Calculated properties

formula  symmetry  system  functional  result  measured
CsNdTe₂  R-3m, No. 166  -  r2SCAN+rVV10  crystallographic density Dx 5.35 g/cm3; ΔE vs. competing phases -100 meV atom⁻¹  -
Rb₃Co₂O₅  Cm, No. 8  -  r2SCAN+U  crystallographic density Dx 4.08 g/cm3; ΔE vs. competing phases 23 meV atom⁻¹  -
KYb(CO₃)₂  R-3, No. 148  -  PBEsol with Hubbard-I f levels  computed band gap in the Hubbard-I approximation (zero or set by a 4f level) 3.5 eV  -
SrMn₂Si₂  I4/mmm, No. 139  transition: Néel  PBE force theorem  Weiss constant θ from force-theorem Jij 706 K  -
MnNbO4  P-1  double counting: following, kelvin: 600  PBEsol+DMFT at 600 K, paramagnetic  Eg (DMFT, paramagnetic) 1.6 eV; maximum single-axis long-lived local moment of the paramagnetic phase from DMFT 3.9 μB; largest equal-time local moment along one axis in DMFT 3.96 μB  -
La₂RhSi₃  Fmmm, No. 69  -  the RPA on formation and cohesion (on PBEsol's orbitals)  formation energy from exact exchange plus RPA correlation (EXX+RPA) -0.89 eV/atom  -
KY2CuS4  Cmcm  gap: HSE06, wavelength: 589, thickness: 500  HSE06, changed by as much as spin-orbit coupling changes PBE's  computed Eg^SOC 1.94 eV  -
BeGaAsTe  Pca2₁, No. 29  -  r2SCAN  magnetization M 0.00 μ_B/atom  -
Sr(IO₃)₂  P-3, No. 147  -  r2SCAN with spin-orbit coupling  valence-band-edge spin splitting calculated with r²SCAN 0.000 meV; r2SCAN Rashba coefficient αR at the valence band maximum 0.00 eV Å; conduction-band-edge spin splitting calculated with r²SCAN 0.000 meV; r²SCAN conduction-band-edge Rashba constant 0.00 eV Å; valley splitting at the valence band maximum (r2SCAN) 0.000 meV  -
FeVF₆  R-3, No. 148  start: r²SCAN  DFT (r2SCAN)  r²SCAN bandgap before the G₀W₀ correction 0.39 eV  -
NaFe₂O₂N  Cmc2₁, No. 36  -  r2SCAN  average volume per atom 12.8 Å^3/atom  -
Li2SnO3  C2/m  -  r2SCAN+U  magnetization M 0.00 μ_B/atom  -
TlScSnS₃  P3m1, No. 156  -  r2SCAN  enthalpy of formation -1.17 eV/atom  -
AlPO4  Fddd  -  r2SCAN  average volume per atom 20.8 Å^3/atom  AlPO4 (P3121): volume 12.86 Å³/atom (diffraction)
AcSI  Pnma  -  HSE06  computed smallest direct gap 3.29 eV  -
MgGeO₃ ilmenite  -  -  r2SCAN  position of the strongest Raman peak above 50 cm⁻¹ 714 cm-1; Raman efficiency of the most intense line above 50 cm⁻¹ 99.7 10⁻⁹ per cm and steradian; total Raman dS/dΩ (non-LO modes with ω > 50 cm⁻¹) 130.0 10⁻⁹ per cm and steradian; strongest-peak-to-total Raman area ratio A_peak/A_total 77 %; highest zone-centre vibrational wavenumber excluding the longitudinal-optical (LO) shift 714 cm-1  highest zone-centre phonon 722 cm⁻¹ (powder, Raman and infrared spectroscopy)